HfNbO4 [P-4m2] by DFT-PBEsol → unit-cell parameter a 3.542 Å, lattice constant c 5.037 Å
K<sub>3</sub>P [P6<sub>3</sub>/mmc, No. 194], neutral vacancy on the P sublattice (V<sub>P</sub>), 24 atoms/cell by HSEsol (remark: doubtful) → total spin magnetic moment of the cell 0.500 μ_B, maximum atom-resolved spin moment 0.013 μ_B
PbHgTe2 [R3m] by PW91 → effective mass of electrons 0.28 m0
ordered Si<sub>1.25</sub>Ge<sub>1.75</sub>N<sub>4</sub> [P1, No. 1], neutral vacancy on the N sublattice (V<sub>N</sub>) (site 16 of 16), 28 atoms/cell by SCAN (remark: doubtful) → total spin magnetic moment of the cell 0.333 μ_B, maximum atom-resolved spin moment 0.093 μ_B
SnPtSe<sub>4</sub> [P2/c, No. 13], 2D slab, 2 ML by DFT-HSE06 → theoretical energy band gap 1.57 eV
YSc<sub>2</sub>AlN<sub>4</sub> [R3m, No. 160], neutral vacancy on the Sc sublattice (V<sub>Sc</sub>) (site 2 of 2), 32 atoms/cell by DFT (LDA) (remark: doubtful) → total spin magnetic moment of the cell 0.239 μ_B, maximum atom-resolved spin moment 0.052 μ_B
MoPtS<sub>3</sub>Se [Pm, No. 6], 2D slab, 3 ML by r2SCAN+rVV10 → net spin moment 0.00 μ_B/atom
ordered Cs<sub>0.5</sub>Li<sub>0.5</sub>Br [P4/nmm, No. 129] by DFT-PBE → unit-cell parameter a 5.229 Å, lattice constant c 10.12 Å
Rh<sub>2</sub>Bi [Fm-3m, No. 225], neutral vacancy on the Rh sublattice (V<sub>Rh</sub>), 24 atoms/cell by DFT-PBEsol → mean density of states in a window of roughly ±0.4 eV centred on E<sub>F</sub> 0.516 states/eV per atom
Zr<sub>3</sub>CN<sub>2</sub> [P-3m1, No. 164], Pb substituting for Zr (Pb<sub>Zr</sub>) (next to 6 N), 1 of 12 replaced by DFT-PBEsol → energy of substitution 6.75 eV
SnPtS<sub>4</sub> [C2/m, No. 12], 2D slab, 2 ML by PBE+D3(BJ) → VBM depth below vacuum 5.99 eV
ordered Sn<sub>0.5</sub>Ge<sub>0.5</sub>N [Ima2, No. 46], (0 1 0)-oriented surface, 11.7 Å thin film by DFT-PBE → VBM depth below vacuum 4.46 eV
ordered Sc<sub>0.5</sub>Ga<sub>0.5</sub>N [P3m1, No. 156], (11-20)-oriented surface, 8.4 Å thin film by DFT-PBE → theoretical energy band gap 1.80 eV
Pb<sub>3</sub>SnTe<sub>4</sub> [P4/mmm, No. 123], Sb substituting for Pb (Sb<sub>Pb</sub>) (site 2 of 2), 1 of 12 replaced by DFT-PBEsol → unit-cell parameter a 4.509 Å, lattice constant c 12.77 Å, average nearest-neighbor distance at the 6-coordinate dopant site 3.127 Å, per-atom volume change ΔV/V<sub>0</sub> -0.663 %
ordered Ge<sub>0.5</sub>Si<sub>2.5</sub>N<sub>4</sub> [Pm, No. 6], O substituting for N (O<sub>N</sub>) (site 5 of 8), 1 of 16 replaced by PBEsol+D3 (remark: doubtful) → total spin magnetic moment of the cell 0.327 μ_B, maximum atom-resolved spin moment 0.032 μ_B
Ti2AlN [P63/mmc], (11-20) surface, 7.4 Å film by MACE-MPA-0 (machine-learned potential) → surface energy 2.18 J m-2
Lu4S5O [C2], (100) surface, 9.8 Å film by HSE06+D3(BJ) → VBM depth below vacuum 6.21 eV
Fe<sub>2</sub>CoNi [I-4m2, No. 119], (1 0 0)-oriented surface, 5.2 Å thin film by DFT-PBEsol → net spin moment 2.02 μ_B/atom
gamma′-Cu<sub>3</sub>Al, (1 0 0)-oriented surface, 8.3 Å thin film by DFT-r2SCAN → mean nearest-neighbour (NN) spacing 2.538 Å, geometric slab thickness excluding atomic radii 6.427 Å, minimum atomic pair distance r<sub>min</sub> 2.529 Å
3C-SiC [F-43m, No. 216], (1 1 0)-oriented surface, film thickness: 9.3 Å, termination: H by DFT-PBEsol → electron affinity (EA) 3.19 eV
ZrTaB<sub>2</sub> [R-3m, No. 166] by PET-MAD-S 1.6 (machine-learned potential) → elastic tensor component C<sub>44</sub> 143.1 GPa, Voigt-Reuss-Hill Poisson ratio ν<sub>VRH</sub> 0.223, polycrystalline longitudinal sound velocity 6.073 km s⁻¹, aggregate shear-wave velocity V<sub>S</sub> 3.625 km s⁻¹, Debye temperature from elastic wave velocities 502.4 K
Ge4Si3C [P3m1], (11-20) surface, 9.4 Å film by DFT (LDA) (remark: doubtful: it includes the strain energy of another functional's geometry) → surface energy 0.70 J m-2
PtS<sub>2</sub> [P-3m1, No. 164], 2D slab, 5 ML by PBE+D3(BJ) → theoretical energy band gap 0.32 eV; vs expt.: PtS2 (1T layered, P-3m1): band gap = 1.03 eV (few layers, film, 3.8 nm, 77 K, STS)
MgLu [P-6m2, No. 187] by DFT-PBEsol (remark: doubtful) → mean density of states in a window of roughly ±0.2 eV centred on E<sub>F</sub> 1.230 states/eV per atom